DFT results

Calculations on monoclinic Ge3P5 (#12) with HSE yield a computed direct band gap of 1.66 eV and a ρ of 3.06 g/cm³.

With HSE, we obtain for Ruddlesden-Popper distrontium titanate (#139) a computed direct band gap of 3.76 eV, a ρ of 5.05 g/cm³ and a formation energy with respect to competing phases of -11 meV per atom. Measurements on Sr2TiO4 (I4/mmm) find a density of 4.7 g/cm³.

With HSE, we obtain for orthorhombic As2Ca2Zn (#36) a computed direct band gap of 1.62 eV, a ρ of 4.09 g/cm³ and a formation energy with respect to competing phases of -64 meV per atom.

With HSE, we obtain for NaSbTe2 (Fd-3m) a computed direct band gap of 1.55 eV and a computed fundamental gap including spin–orbit effects of 1.19 eV. Experiment gives NaSbTe2 (alloy, Fm-3m) a band gap of 0.47 eV.

Calculations on GeSbSe3 (R-3) with HSE06+D3 yield a computed direct band gap of 0.39 eV, a ρ of 5.66 g/cm³ and a formation energy with respect to competing phases of 22 meV per atom.

With HSE, we obtain for trigonal InSe3Zr (#164) a computed direct band gap of 1.58 eV.

Calculations on Na6LaBi3 (R-3m) with HSE yield a computed direct band gap of 0.75 eV, a ρ of 5.23 g/cm³ and a formation energy with respect to competing phases of 42 meV per atom.

Calculations on SrSnIr2O6 (C2/m) with HSE yield a computed direct band gap of 3.21 eV, a ρ of 7.80 g/cm³ and a formation energy with respect to competing phases of 52 meV per atom.

Calculations on Ga2Al2GeO8 (C2/m) with HSE yield a computed direct band gap of 5.03 eV.

With HSE, we obtain for 15R-zinc monosulfide a computed direct band gap of 3.34 eV, a ρ of 4.05 g/cm³ and a formation energy with respect to competing phases of -603 meV per atom. As measured, ZnS (sphalerite, F-43m) has a band gap of 3.6 eV. As measured, ZnS (wurtzite, P63mc) has a density of 4.1 g/cm³ (300 K).

Calculations on BiTa3Se6 (P63/mcm) with HSE yield a computed direct band gap of 0.46 eV, a ρ of 8.73 g/cm³ and a formation energy with respect to competing phases of 51 meV per atom.

With HSE06+D3, we obtain for zinc-blende InP (F-43m) a computed direct band gap of 1.59 eV, a ρ of 4.89 g/cm³ and a formation energy with respect to competing phases of -197 meV per atom. As measured, InP (F-43m) has a band gap of 1.34 eV (zincblende, 300 K, direct) and a density of 4.787 g/cm³ (300 K).